DFT results

| compound | symmetry | case | lab value | theory | result |
|---|---|---|---|---|---|
| HfPt6Sn | P4/mmm | - | - | DFT (r2SCAN) | bulk modulus 230 GPa |
| Mg3In2Si3O12 | P21/c | - | - | DFT (r2SCAN) | density 4.18 g/cm³; energy above competing phases 23 meV/atom; cohesive energy 5.65 eV/atom |
| anti-Ruddlesden-Popper Ca4Sb2O | I4/mmm | - | - | the study of doping limits (r2SCAN+rVV10, against HSE06's band edges) | p-type doping limit above the valence-band top -0.73 eV; n-type doping limit below the conduction-band bottom -0.63 eV |
| Mn2Sc3AlO8 | P213 | - | - | r2SCAN+U | shear modulus 73 GPa; Young's modulus 190 GPa |
| AlSb | F-43m | - | - | r2SCAN+rVV10 | magnetic moment 0.00 μB/atom |
| O24P6TaTeTi2 | R3 | - | - | r2SCANh | formation energy -2.51 eV/atom |
| AgIn4Mg4SnTe12 | C2 | - | - | r2SCAN+rVV10 | volume 35.1 Å³/atom |
| Mg3CdTe4 | I-42m | - | - | r2SCAN+rVV10 | magnetic moment 0.00 μB/atom |
| BaCaO2 | Pnma | - | - | r2SCAN+rVV10 | calculated band gap 3.25 eV |
| ThH2S | Pmmn | - | - | DFT (r2SCAN) | volume 14.3 Å³/atom |
| BiV2 | I4/mmm | - | - | DFT (r2SCAN) | magnetic moment 0.00 μB/atom |
| Co8Mo6Si8TiW | Pm | - | - | DFT (r2SCAN) | magnetic moment 0.00 μB/atom |
| Ag2HfO6Te | P-31c | - | - | DFT (r2SCAN) | volume 14.2 Å³/atom |
| FeO16Sn3Ti4 | Cmmm | - | - | r2SCAN+U | density 5.38 g/cm³; energy above competing phases 55 meV/atom |
| AsO6SbZn | P4_2nm | - | - | hybrid DFT (HSE06) | calculated band gap 2.56 eV |
| Ag2Au4Pt3 | P-3m1 | - | - | r2SCAN+rVV10 | magnetic moment 0.00 μB/atom |
| Al3BaCuO12Si3 | P-3 | - | - | DFT (r2SCAN) | density 3.30 g/cm³; energy above competing phases 63 meV/atom; cohesive energy 6.22 eV/atom |
| NaAgBeSiS4 | Pc | (010) surface | - | DFT (r2SCAN) | surface energy 0.31 J/m2 |
| InSe3 | P1 | - | - | r2SCAN+rVV10 | volume 29.0 Å³/atom |
| AlLi3P2 | Cmce | - | band gap = 2.75 eV (orthorhombic, approximate value) | DD-RSH-CAM | calculated band gap 2.53 eV |
| Ca3O6Pt | R-3 | - | - | DFT (r2SCAN) | formation energy -2.15 eV/atom |
| Ni4ScSi | Cmmm | - | - | DFT-PBEsol | shear modulus 86 GPa; Young's modulus 224 GPa |
| BNi6Si2 | P-62m | - | - | DFT (r2SCAN) | shear modulus 87 GPa; Young's modulus 232 GPa |
| PtSi | P6_3/mmc | - | PtSi (Pnma): formation enthalpy = -120 kJ/mol, or -0.62 eV/atom (298.15 K) | DFT (r2SCAN) | formation energy -0.59 eV/atom |